Q: What does PBE give for alpha-cristobalite SiO2 in P4_12_12?
A: The lattice parameter along the a axis is 5.092 angstrom, the c lattice constant is 7.111 angstrom, the D_calc is 2.165 g/cm³, the average nearest-neighbour interatomic distance is 1.625 angstrom and the minimum distance between any two atoms is 1.625 angstrom.
Experimentally, it has a = 4.969, c = 6.926 Å (powder, 303 K, diffraction) and a density of 2.26 g/cm³ (cristobalite, X-ray density, phase in fly ash sintered at 1200 C, X-ray diffraction).